In the lab, Pd3Hf (P63/mmc) shows a formation enthalpy of -354 kJ/mol (powder, direct synthesis calorimetry). According to r²SCAN+D3(BJ), Pd3Hf (R-3m, rhombohedral) has a formation energy from the elements of -0.88 eV atom⁻¹.
According to PBEsol+D3(BJ), Al-site Pb in ordered Ga0.75Al0.25P (C2221, orthorhombic) (on 1 of 8 sublattice sites) has a calculated largest gap near EF of 1.021 eV and a calculated highest occupied to lowest unoccupied eigenvalue gap of 0.000 eV.
At the AM05 level, CoBaSO (P21/m, monoclinic) shows a calculated highest occupied to lowest unoccupied eigenvalue gap of 0.039 eV.
At the AM05+U level, VAuAg2Se4 (P-42m, tetragonal) (remark: doubtful: the cell and its end members may not have kept one structure) shows a mixing enthalpy with respect to P-43m Au3VSe4 and P-43m Ag3VSe4 of -0.130 meV atom⁻¹.
According to PET-OMat-S (machine-learned potential), an AlRhRuNb(1 1 0) slab (P4mm, tetragonal) (slab thickness = 6.3 Å) has an E_surf of 2.00 J/m^2.
At the PBEsol level, a Ge3Si2C(11-20) slab (P3m1, trigonal) (slab thickness = 7.4 Å) shows an average DOS within approximately ±0.2 eV of the Fermi level of 0.244 states/eV per atom.
According to PET-MAD-S 1.6 (machine-learned potential), Cd2MgS2Te (P3m1, trigonal) has a VRH shear modulus G of 16.70 GPa, a polycrystalline Young's modulus (Hill) of 45.10 GPa, a stiffness matrix element C11 of 76.51 GPa, a stiffness matrix element C12 of 37.28 GPa, a stiffness matrix element C13 of 35.10 GPa and a stiffness matrix element C33 of 84.47 GPa.
At the HSEsol level, the (11-20) surface of IrPt2Sn4 (R-3m) (10.6 Å film) shows an average DOS within approximately ±0.2 eV of the Fermi level of 0.371 states/eV per atom.
At the PBEsol level, an Al3Cu4Ag(11-20) slab (P3m1, trigonal) (slab thickness = 5.5 Å) shows an E_surf of 1.26 J/m^2.
According to MACE-MPA-0 (machine-learned potential), RbInP (C2/m) has a minimum optical phonon frequency ω_min at the Γ point (imaginary modes negative) of 44.56 cm-1.
According to HSE06, an AlCaSi(1 1 0) slab (I41md, tetragonal) (slab thickness = 13.4 Å) has an E_vac − EF of 3.65 eV.
According to r2SCAN, Se-site P in a sheet of Sn2Te2Se (on 1 of 7 sublattice sites) has an E_vac − EF of 4.91 eV.